At the B3LYP+D4 level, a neutral Mg-on-Zn antisite in trigonal ordered Mg0.5Zn0.5O in P3m1 (36-atom supercell) shows a calculated widest band gap in the vicinity of the Fermi level of 4.110 eV and a calculated HOMO-LUMO energy gap ΔEHL of 4.110 eV. Measurements on Mg0.5Zn0.5O (alloy) find a band gap of 4.5 eV (film, metastable solid solution).
According to HSE03, a neutral S interstitial in rock-salt MgS in Fm-3m (32-atom cell) has a calculated widest band gap in the vicinity of the Fermi level of 3.266 eV and a calculated HOMO-LUMO energy gap ΔEHL of 3.266 eV.
According to HSE06@PBE, a neutral Mg-on-Cd antisite in Ca2MgCdN2I2 in Cmm2 (32-atom cell) has a calculated widest band gap in the vicinity of the Fermi level of 1.625 eV and a calculated HOMO-LUMO energy gap ΔEHL of 1.625 eV.
According to HSE, vacancy-ordered double perovskite Cs2PtBr6 in Fm-3m has a calculated widest band gap in the vicinity of the Fermi level of 2.399 eV and a calculated HOMO-LUMO energy gap ΔEHL of 2.399 eV. Experimentally, it has an optical gap of 1.88 eV (powder).
According to revPBE+D3, C substituting for N (site 4 of 4) in In3AlN4 in P3m1 (1 in 16) has a calculated widest band gap in the vicinity of the Fermi level of 0.380 eV and a calculated HOMO-LUMO energy gap ΔEHL of 0.000 eV.
At the HSE level, Pb incorporated on the Ge sublattice in monoclinic Ca4 Ge1 N4 in P2_1/c (on 1 of 4 sublattice sites) shows a calculated widest band gap in the vicinity of the Fermi level of 2.253 eV and a calculated HOMO-LUMO energy gap ΔEHL of 2.253 eV.
At the optB88-vdW level, Ni substituting for Li (site 2 of 2) in Li3FeF6 in P-31m (1 in 9) shows a calculated widest band gap in the vicinity of the Fermi level of 1.209 eV and a calculated HOMO-LUMO energy gap ΔEHL of 0.025 eV.
According to HSE, rhombohedral Al1 In1 Mg1 O4 in R3m has a calculated widest band gap in the vicinity of the Fermi level of 4.081 eV and a calculated HOMO-LUMO energy gap ΔEHL of 4.081 eV.